At the DFT-r2SCAN level, Sc$_2$InAlN$_4$ (space group R3m, No. 160) (30% unlike-species pairs, R3m ordering) (remark: doubtful: it includes the strain energy of another functional's geometry) shows a total energy with respect to the R$\bar{3}$m configuration with 40% unlike-atom pairs of -4.952 meV per atom.

At the DFT-PBEsol level, SiO$_2$ (silica) (space group Ima2, No. 46) (-1% isotropic strain within the (001) plane) shows an electron effective mass m* of 0.60 mₑ. Experimentally, SiO2 (amorphous) has an electron mass of 0.5 m_e (film, tunnelling effective mass, thermally grown thin oxide, Fowler-Nordheim tunnelling).

According to DFT-PBEsol, ordered Mg$_{0.2}$Zn$_{0.8}$O (space group R3m, No. 160) (+0.5% isotropic strain within the (0001) plane) has a direction-averaged hole mass m$_h$ (harmonic mean) of 0.539 mₑ, an energy relative to the unstrained structure of 0.436 meV per atom and an average in-plane stress (tensile positive) of 1.235 GPa.

According to DFT-PBEsol, Ca2Y2CAs2 (space group P-6m2) (+1.5% shear strain between [0001] and [1-100]) has an energy relative to the unstrained structure of 0.523 meV per atom and a stress in shear of 0.439 GPa.

At the LAK level, HfGe$_2$ (hafnium digermanide) (space group Cmcm, No. 63) (biaxially strained by +1% in the (001) plane, cell otherwise fixed) shows a density of states N(E) averaged over approximately E$_F$ ± 0.2 eV of 0.274 states/eV per atom.

At the PET-MAD-S 1.6 (machine-learned potential) level, PtSi (platinum silicide) (space group P6$_3$/mmc, No. 194) shows an average volume per atom of 15.8 Å³ per atom. Experimentally, PtSi (Pnma) has a volume of 14.79 Å³/atom (diffraction).

At the PET-OMAD-S (machine-learned potential) level, Cd$_4$Zn$_2$S$_3$Se$_3$ (space group P3m1, No. 156) shows an average volume per atom of 24.5 Å³ per atom.

At the DFT (LDA) level, NbMo (space group Cmmm) (-1.5% biaxial strain in the (100) plane) shows a density of states N(E) averaged over approximately E$_F$ ± 0.2 eV of 0.577 states/eV per atom, an average band velocity magnitude at E$_F$ of 8.319 10⁵ m/s, an energy relative to the unstrained structure of 10.67 meV per atom and an average in-plane stress (tensile positive) of -7.214 GPa.

At the DFT-PBEsol level, In2O2Te (space group I4/mmm) shows an average volume per atom of 17.4 Å³ per atom.

At the DFT-PBE level, Pd$_2$AuAg (space group C2/m, No. 12) (P = 15 GPa) shows a D(E$_F$) of 0.527 states/eV per atom and an average band velocity magnitude at E$_F$ of 5.703 10⁵ m/s.

According to DFT-PBEsol, MoCrC$_2$ (space group P6$_3$/mmc, No. 194) (-3% isotropic strain within the (0001) plane) has an a-axis length of 2.710 Å, a c lattice constant of 11.04 Å, a density of 8.136 g/cm^3, an average distance from each atom to its closest neighbor of 2.048 Å, a shortest Cr–X distance (X in the first shell) of 2.009 Å and a largest Cr–ligand distance in the first coordination shell of 2.009 Å.

At the PET-MAD-S 1.6 (machine-learned potential) level, a freestanding sheet of CuTe$_2$Cl shows a lowest zone-center optical phonon frequency (negative if imaginary) of 47.64 cm⁻¹.

According to DFT (LDA), CaFCl (space group P4/nmm) has a density of 3.298 g/cm^3, an average distance from each atom to its closest neighbor of 2.495 Å, an a-axis length of 3.788 Å, a c lattice constant of 6.634 Å and a mean Ca-site bond distance (CN = 4) of 2.301 Å. In the lab, it shows a = 3.89, c = 6.81 Å (rorisite).

At the DFT-r2SCAN level, Sc$_2$GeHfO$_7$ (space group Cm, No. 8) shows a direction-averaged hole mass m$_h$ (harmonic mean) of 3.122 mₑ.

At the r2SCAN+D3(BJ) level, Sr2CuO2Br2 (space group I4/mmm) (+2.25% uniaxial strain along [001]) shows an a-axis length of 3.962 Å, a c lattice constant of 17.64 Å, a density of 5.162 g/cm^3, an average distance from each atom to its closest neighbor of 2.479 Å, a shortest Br–X distance (X in the first shell) of 3.105 Å and a largest Br–ligand distance in the first coordination shell of 3.142 Å. In the lab, unstrained Sr2CuO2Br2 (I4/mmm) shows a = 3.991, c = 17.136 Å (diffraction).

According to DFT (LDA), ordered GeS$_{0.5}$Se$_{0.5}$ (space group Pmn2$_1$, No. 31) has a ΔH$_f$ of -0.30 eV atom⁻¹.

According to PET-MAD-S 1.6 (machine-learned potential), W5Ge3Si7 (space group Fmm2) (+1% uniaxial strain along [100]) has an average volume per atom of 14.0 Å³ per atom.

According to PET-MAD-S 1.6 (machine-learned potential), AuTlCl$_4$ (space group C2/m, No. 12) (remark: doubtful: it includes the strain energy of another functional's geometry) has a ΔH$_f$ of -0.54 eV atom⁻¹.

According to DFT-HSE06, GdN (gadolinium nitride) (space group Fm$\bar{3}$m, No. 225) (+1% isotropic strain within the (110) plane) has a magnetic moment of 3.50 μB per atom. Experiment gives unstrained GdN (Fm-3m) a saturation moment per atom of 3.3 μB (0 K).

According to DFT-PBE, RuCoCdAl (space group P4mm, No. 99) has a ΔH$_f$ of -0.06 eV atom⁻¹.

At the DFT-PBEsol level, MnFeNi$_6$ (space group P4/mmm, No. 123) (-1.2% isotropic strain within the (001) plane) shows a perpendicular strain ε$_⊥$ along the (001) normal of 1.305 %.

At the rev-vdW-DF2 level, BaSn$_2$PAs (space group P4mm, No. 99) shows a density of states N(E) averaged over approximately E$_F$ ± 0.2 eV of 0.506 states/eV per atom.

According to MACE-MPA-0 (machine-learned potential), Bi$_2$RuAlO$_6$ (space group R$\bar{3}$, No. 148) has a G$_{VRH}$ of 46.90 GPa, a polycrystalline Young's modulus (Hill) of 123.6 GPa, a VRH Poisson's ratio of 0.318, a longitudinal sound velocity v$_l$ (polycrystalline) of 4.461 km s⁻¹, a S-wave velocity of the polycrystalline material of 2.304 km s⁻¹ and a θ$_D$ from elastic constants of 334.8 K.

At the WC level, wurtzite boron arsenide (space group P6$_3$mc, No. 186) shows a ΔH$_f$ of -0.01 eV atom⁻¹.